## InGaCdO4 (space group R3m)
PW91 results
calculated band gap Eg: 0.76 eV

## InGaP2 (space group R3m), on the lattice of InGaAs2
hybrid DFT (HSE06) results
calculated band gap Eg: 0.64 eV
expt.: unstrained Ga0.5In0.5P (CuPt-ordered, R3m): band gap 1.85 eV (298 K, ordered alloy, smallest gap observed)

## GeSi13 (space group R3m), +1.2% biaxial strain in the (0001) plane
DFT-PBEsol results
calculated band gap Eg: 0.38 eV

## ScAl2N3 (space group Immm), on the lattice of GaAl2N3
DFT (LDA) results
calculated band gap Eg: 1.00 eV

## SnSe2 (space group Fd-3m)
DFT-PBE results
calculated band gap Eg: 0.36 eV
expt.: SnSe2 (1T layered hexagonal (trigonal), P-3m1): band gap 1.21 eV (77.6 K, scanning tunneling spectroscopy)

## In4P2AsSb (space group P-4m2), at 8 GPa
PBE+D4 results
calculated band gap Eg: 0.25 eV

## HgZnS2 (space group P6_3mc), +1.6% uniaxial strain along [11-20]
PBEsol+D3(BJ)+U results
calculated band gap Eg: 0.36 eV

## Mg2TiSiO6 (space group R3)
DFT (LDA) results
calculated band gap Eg: 3.31 eV

## VMoBr6 (space group P-31m)
vdW-DF-cx results
calculated band gap Eg: 0.00 eV

## Cs2CrCl4 (space group I4/mmm), +1% biaxial strain in the (001) plane
DFT-PBEsol results
calculated band gap Eg: 0.00 eV

## GeSi3O8 (space group C2), -1.5% uniaxial strain along [010], other dimensions held
GLLB-SC results
calculated band gap Eg: 8.31 eV

## Hf3TiS8 (space group P-3m1)
rVV10 results
calculated band gap Eg: 0.42 eV

## Sn2Si3 (space group C2/m)
HSE06@PBE results
calculated band gap Eg: 0.70 eV

## Zn5Se4Te (space group I-4m2)
hybrid DFT (HSE06) results
calculated band gap Eg: 1.95 eV

## VCo2 (space group P-3m1)
DFT-PBEsol results
calculated band gap Eg: 0.00 eV

## YGaAl2N4 (space group P-42m)
GW (G0W0@PBE) results
calculated band gap Eg: 2.96 eV

## TaCoAl2 (space group Fmmm), -0.8% uniaxial strain along [010]
DFT-PBEsol results
calculated band gap Eg: 0.00 eV

## K2LuCuI6 (space group Fm-3m)
vdW-DF2 results
calculated band gap Eg: 1.63 eV

## K2TiCl6 (space group Fm-3m), on the lattice of Rb2TiCl6
LAK results
calculated band gap Eg: 2.62 eV

## γ′-AlPt3, on the lattice of FePt3
DFT (LDA) results
calculated band gap Eg: 0.00 eV

## Ge2STe (space group Cm), -3% biaxial strain in the (100) plane, other dimensions held
HSE06@PBE results
remark: doubtful: the step to a band edge, which was taken from another method's bands, may not hold here
calculated band gap Eg: 0.35 eV

## antifluorite K2O, -1.6% uniaxial strain along [111]
PBE0@PBE results
calculated band gap Eg: 4.10 eV

## Al4Se3S (space group P3m1)
DFT (LDA) results
calculated band gap Eg: 1.04 eV

## Al4Ga4P5As3 (space group Cm)
r2SCAN+D3(BJ) results
calculated band gap Eg: 1.67 eV